GeNaO5Ta (C2/c, monoclinic) by DFT (r2SCAN) → mass density 5.76 g/cm^3, energy relative to competing phases -10 meV/atom, cohesive energy 5.89 eV per atom
ClIPt (Pc, monoclinic) by r2SCAN+D4 → calculated minimum direct energy gap 1.32 eV
MnNaS2 (I-42d, tetragonal) by DFT (r2SCAN) → maximum atomic magnetic moment μ_max 3.41 μB, magnetization 0.00 T, energy gain of the FM state over the most stable alternative spin configuration -34.2 meV per magnetic atom
KPV (P4/nmm, tetragonal) by DFT (r2SCAN) → total magnetic moment per atom 0.00 μB per atom
BaCaO4Si (P3m1, trigonal) by DFT (r2SCAN) → cell volume per atom 14.6 Å3/atom; vs lab value: BaCaO4Si (P63mc): volume = 13.17 Å³/atom (diffraction)
K2CaMgP2 (Ibam) by DFT (r2SCAN) → formation energy from the elements -0.88 eV per atom
NaLiS (P213) by r2SCANh → calculated band gap 4.02 eV
Au3BiK3Sb (R3m, rhombohedral) by hybrid DFT (HSE06) → calculated band gap 1.36 eV
Ba3Lu2O5Te (P4/mmm, tetragonal) by DFT (PBE) → formation energy from the elements -2.88 eV per atom
O6RbReTa (Cm, monoclinic) by a test of r2SCAN+rVV10's magnetic order (no splitting calculated) → average altermagnetic splitting ⟨ΔE⟩ from HSE06 0.000 eV
CoCrLi2O4 (Imma, orthorhombic) by PBEsol+DMFT at 600 K, paramagnetic → largest equal-time local moment ⟨m_z²⟩^(1/2) from dynamical mean-field theory (DMFT) 3.73 μB, largest long-lived local moment of the paramagnet along a single axis from dynamical mean-field theory 3.7 μB, Eg (DMFT, paramagnetic) 2.1 eV
cubic O3PbTi by DFT (PBE) → bulk modulus B 173 GPa; vs lab value: O3PbTi (tetragonal perovskite, P4mm): bulk modulus = 88 GPa (single crystal, Brillouin light scattering)
CsNO2 (Cm, monoclinic) by r2SCAN+rVV10 → modulus of rigidity 3 GPa, E 8 GPa
Br3Mo (P63/mcm, hexagonal) by r2SCAN+U → formation energy from the elements -0.88 eV per atom; vs lab value: Br3Mo (phase not stated): formation enthalpy = -284 kJ/mol (298 K)
stannite-type CuInS4Zn2 by hybrid DFT (HSE06) → formation energy from the elements -0.80 eV per atom
OTi3 (R-3c, rhombohedral) by DFT (r2SCAN) → total magnetic moment per atom 0.00 μB per atom
CoNi2V (I4/mmm, tetragonal), nonmagnetic calculation by DFT (r2SCAN) → formation energy from the elements -0.09 eV per atom
CrICl (C2/c) by r2SCAN+U → largest altermagnetic band splitting 0.23 eV, average altermagnetic (AM) splitting of opposite-spin bands 0.036 eV, energy of the lowest non-altermagnetic order relative to the lowest altermagnetic order 1.9 meV per magnetic atom
PScSe4Th2 (C2/c, monoclinic) by r2SCAN+rVV10 → modulus of rigidity 35 GPa, E 91 GPa
Cs2I4Pt (P4/mmm, tetragonal) by hybrid DFT (HSE06) → calculated band gap 2.53 eV
LaMgZn2 (Cmcm, orthorhombic) by DFT (PBEsol) → total magnetic moment per atom 0.00 μB per atom
AlCNSi (P3m1, trigonal) by HSEsol → formation energy from the elements -0.92 eV per atom
CaHgO2 (R-3m) by hybrid DFT (HSE06) → cell volume per atom 17.5 Å3/atom
tetragonal SrTiO3 (I4/mcm) by DFT (r2SCAN) → mass density 5.11 g/cm^3, energy relative to competing phases -47 meV/atom, cohesive energy 6.45 eV per atom; vs lab value: SrTiO3 (isometric, Pm-3m): density = 5.13 g/cm³ (single crystal)
Cs2S6SiTi (P-1, triclinic) by r2SCAN+rVV10 → formation energy from the elements -1.23 eV per atom
Co2TiSi (Fm-3m), transition: Curie by PBE force theorem, mean field → MFA Curie temperature from force-theorem Jij 570 K
Ta3Nb4V (Im-3m) by DFT (r2SCAN) → modulus of rigidity 50 GPa, E 137 GPa
RaBr2 (Pnma) by r2SCAN+rVV10 → cell volume per atom 35.9 Å3/atom
CuP2 (P21/c) by DFT (r2SCAN) → ion-clamped dielectric constant (r²SCAN) 14.52; vs lab value: CuP2 (monoclinic, P21/c): electronic permittivity = 10.5 (film, 300 K, spectroscopic ellipsometry)
RhTa2Tc (Fm-3m, cubic) by DFT (r2SCAN) → total magnetic moment per atom 0.00 μB per atom
Bi2Cs2Pt (Cmcm, orthorhombic) by hybrid DFT (HSE06) → calculated band gap 0.92 eV
ClF4LaTl2 (P4/mmm, tetragonal) by r2SCANh → calculated band gap 3.96 eV